Calculated properties

Compound, Space group, System, Theory, Remark, Result, expt.
FeHfCl6, P-31c, -, HSE06+D3, -, enthalpy of formation -1.8 eV atom⁻¹, -
BaTm2O4, Cmcm, -, DD-r2SCANH, 4f levels left out, difference between the lowest direct and fundamental band gaps (E_dir − E_g) in DD-r2SCANH 0.03 eV, -
NaBiTe2, R-3m, -, r2SCAN+rVV10, -, minimum optical vibrational frequency 65 cm⁻¹; frequency of the highest optical mode at the Γ point (LO–TO splitting included) 177 cm⁻¹, -
MgAl10O16, Cm, temperature: 300, r²SCAN, -, κ_L along c at 300 K (r2SCAN-BTE) 21.96 W/(m K), -
Sr5Nb4O15, P-3c1, -, HSE, -, theoretical minimum vertical gap between the valence and conduction bands 4.50 eV; theoretical band gap in the presence of spin-orbit coupling 4.46 eV; volumetric mass density 5.48 g/cc; E_compound − E_competing phases -5 meV atom⁻¹, "optical gap = 4.04 eV (at an unstated temperature, from the onset of diffuse reflectance, on a powder), band gap = 4.04 eV (powder, diffuse reflectance onset); Sr5Nb4O15 (phase not stated): density = 5.49 g/cm³ (from XRD lattice parameters)"
half-Heusler ErNiBi, -, -, r2SCAN+rVV10, -, bulk modulus B_0 96 GPa, -
Ni4CuAl3, P4/mmm, -, linear response in r2SCAN, -, electron-phonon coupling constant 0.24, -
ordered MgSe0.75S0.25, R3m, "temperature: 300, mass of: Mg, mass: 67.0", "Boltzmann equation in r2SCAN, with Mg's mass set to 67", -, "orientation-averaged phonon thermal conductivity at 300 K from the Boltzmann transport equation using r²SCAN and a modified mass for one element 12.54 W/(m K); phonon thermal conductivity κ_ph in the highest-κ direction at 300 K, from the Boltzmann equation with r2SCAN and a modified mass for one element 13.51 W/(m K); lowest directional κ_L at 300 K (r2SCAN, phonon BTE, mass of one element altered) 10.60 W/(m K); lattice thermal conductivity anisotropy κ_max/κ_min at 300 K with one element's mass changed (BTE, r2SCAN) 1.27; orientationally averaged lattice thermal conductivity κ_l at 300 K with monoisotopic elements and mass substitution on one species (Peierls–Boltzmann equation, r2SCAN) 13.24 W/(m K); mean fractional linewidth ⟨Γ/ω⟩ at T = 300 K from the phonon BTE (r2SCAN, one element assigned a different mass) 0.97 %", -
Ti3Mn, Immm, -, r²SCAN, -, theoretical band gap 0.0 eV, -
Co3Ni, P63/mmc, -, r²SCAN, -, volumetric mass density 9.22 g/cc; E_compound − E_competing phases -9 meV atom⁻¹; cohesive energy per atom 4.73 eV atom⁻¹; Fermi-level density of states 0.50 per eV per atom, -
NaSnN, P63mc, -, r2SCAN+rVV10, -, shear modulus 38 GPa; E-modulus 96 GPa, -
Sr2Ge3O8, P63mc, temperature: 300, "Boltzmann equation in PET-MAD, on a structure that the potential relaxed and DFT didn't", -, "directionally averaged lattice contribution to the thermal conductivity at 300 K (MLFF + BTE) 2.97 W/(m K); lattice contribution to the thermal conductivity at 300 K, maximum over all directions (Boltzmann transport, machine-learnt potential) 3.17 W/(m K); min. principal κ_L (300 K, BTE, MLIP) 2.57 W/(m K); MLIP-based Boltzmann-transport lattice thermal conductivity anisotropy (highest/lowest direction) at 300 K 1.23; isotropic average of κ_l at 300 K in the absence of isotopic disorder (MLFF-based Boltzmann transport calculation) 2.99 W/(m K); mode-averaged relative phonon linewidth ⟨Γ/ω⟩ (MLFF + BTE, 300 K) 3.25 %", -